First-principles data

[DFT (PBEsol)] NiCoB2(100) surface (Pmn21), 4.5 Å film: surface energy σ = 3.2 J/m²
[PBE+D3] rutile MgF2 (P42/mnm), neutral F vacancy, under +1.5% of biaxial strain in the (001) plane, 24-atom cell: M_tot per cell = 1 μB, largest on-site spin moment = 0.039 μB
[DFT (PBEsol)] Al2GaIn2P5 (R3m): theoretical direct band gap = 1.060 eV
[vdW-DF-C09] Al2InScN4 (P3m1): theoretical max. energy gap near E_F = 1.797 eV, theoretical occupied-unoccupied gap = 1.797 eV
[DFT (LDA)] NbTaLi2O6 (R3) (remark: doubtful: it includes the strain energy of another functional's geometry): mixing energy relative to LiTaO3 and LiNbO3 in the R3c structure = 1.108 meV per atom
[PET-OMAD-S+D3(BJ) (machine-learned potential)] AlGaInSb3(11-20) surface (P3m1), 4.5 Å film: surface energy σ = 0.7 J/m²
[revPBE] wurtzite GaSb(11-20) surface, 8.8 Å film: conduction band minimum below the vacuum level = 3.7 eV [experiment: GaSb (zinc blende, F-43m): electron affinity 4.06 eV]
[DFT (LDA)] Ge4Si (C2/m), neutral missing Ge atom (v_Ge) (site 4 of 4), 30-atom cell (remark: doubtful): M_tot per cell = 0.000 μB
[DFT (PBEsol)] ScTaB4 (Pmmm), P substituting for B (site 1 of 2), 25% P: mean density of states in a window of roughly ±0.4 eV centred on E_F = 0.386 states/eV per atom
[DFT (PBEsol)] FeBi2ScO6 (R3), Al atom occupying a Fe lattice site (Al_Fe), 1 in 4 (remark: not the ground state): M_tot per cell = 15 μB, largest on-site spin moment = 3.679 μB
[DFT (r2SCAN)] In4Te3S, 2D form: ΔH_f = -0.5 eV/atom
[DFT (r2SCAN)] GaInSc2O6 (R3), Zn atom occupying a Ga lattice site (Zn_Ga), 1 in 4: energy of substitution = 3.2 eV
[DFT (PBE)] wurtzite LiCl(10-10) surface, 13.6 Å film: ionization potential = 7.5 eV
[hybrid DFT (HSE06)] InScYN3(11-20) surface (P3m1), 6.7 Å film: ionization potential = 4.3 eV
[HSE06@PBE] ZnCdSSe (Pmc21), neutral S-on-Se antisite (S_Se), 32-atom cell: theoretical max. energy gap near E_F = 2.004 eV, theoretical occupied-unoccupied gap = 2.004 eV [experiment: Cd0.5Zn0.5S0.5Se0.5 (wurtzite, P63mc): band gap 2.43 eV (film, 300 K, optical transmission)]
[DFT (PBE)] TiAl3C3 (P63/mmc), N substituting for C (3-fold site), 1 in 18: length of lattice vector a = 3.309 Å, c = 16.33 Å, average distance from the impurity site to the 3 nearest atoms = 1.933 Å, ΔV_atom/V_atom = -0.071 %
[PBE+D3(BJ)] WSSe (P3m1), 2D form, 1 layer: ΔH_f = -0.6 eV/atom
[PBE+D3(BJ)] BiSbTe3 (R3m), sheet, 1 layer: ionization potential = 5.1 eV
[HSE06@PBE] BeZnSe2 (P3m1): theoretical energy gap = 3.1 eV
[PET-OMAD-S (machine-learned potential)] TiTaSi4 (C2), Ga substituting for Si (site 4 of 4), 1 in 20: energy of substitution = 0.1 eV
[DFT (PBE)] VF2 (P42/mnm): largest on-site spin moment = 2.598 μB
[PET-OMAD-S (machine-learned potential)] Ru2GeSi (P21): average volume per atom = 13 Å^3/atom
[DFT (PBEsol)] NiCoFe2(110) surface (Pmmm), 8.1 Å film: surface energy σ = 2.5 J/m²
[GFN1-xTB (tight binding)] Ge5Si9 (R3m), Al atom occupying a Ge lattice site (Al_Ge) (site 5 of 5), 1 in 15: theoretical occupied-unoccupied gap = 0.000 eV
[DFT (PBEsol)] CuLi2P (P63/mmc), Cd atom occupying a Li lattice site (Cd_Li), 1 in 16 (remark: doubtful: it includes the strain energy of another functional's geometry): energy of substitution = 1.9 eV
[PBEsol+D3(BJ)] GaInSb2(11-20) surface (P3m1), 9.1 Å film: conduction band minimum below the vacuum level = 3.9 eV
[DFT (PBEsol)] TiMnO3-II, Ni atom occupying a Mn lattice site (Ni_Mn), 1 in 8: M_tot per cell = 3 μB, largest on-site spin moment = 4.143 μB
[DFT (LDA)] rock-salt ZrN, S atom occupying a N lattice site (S_N), 1 in 16: mean density of states in a window of roughly ±0.4 eV centred on E_F = 0.318 states/eV per atom
[DFT (r2SCAN)] GaIn3N3As (Pm), Cd atom occupying an In lattice site (Cd_In) (next to 3 N), 8.33% Cd (remark: doubtful: the cells may differ in a second way, such as a distortion that only some of them made, so their differences needn't come from the stated change): length of lattice vector a = 6.177 Å, b-axis lattice constant = 3.450 Å, c = 6.403 Å, average distance from the impurity site to the 3 nearest atoms = 2.246 Å, ΔV_atom/V_atom = -0.667 %
[DFT (LDA)] InGa5N6 (P3m1), neutral missing N atom (v_N) (site 5 of 6), 48-atom cell, from the pure elements (remark: doubtful: it includes the strain energy of another functional's geometry): defect formation energy = 3.9 eV
[revPBE] rutile VO2(001) surface, 7.0 Å film: mean density of states in a window of roughly ±0.2 eV centred on E_F = 0.425 states/eV per atom, spin polarization near the Fermi level = 97.70 %, largest on-site spin moment = 0.971 μB
[DFT (PBE)] TaNbO5 (Pmm2), Hf substituting for Ta (5-fold site), 1 in 4: length of lattice vector a = 3.876 Å, b-axis lattice constant = 7.420 Å, c = 6.245 Å, average distance from the impurity site to the 5 nearest atoms = 2.057 Å, ΔV_atom/V_atom = 1.086 %